r2SCAN+rVV10 run on trigonal Hg4 Mg1 Te5 in P3m1 finished: volume = 34.5 Å³ per atom
DFT (r2SCAN) run on monoclinic C2 Nb1 Ti2 in C2/m finished: volume = 12.3 Å³ per atom
DFT (r2SCAN) run on tetragonal Ba15 Cu32 Ge1 O32 in I-4m2 finished: volume = 16.3 Å³ per atom
DFT (r2SCAN) run on L12 HoAl₃ finished: volume = 18.8 Å³ per atom; vs experimental value: HoAl3 (R-3m): volume = 18.98 Å³/atom (diffraction)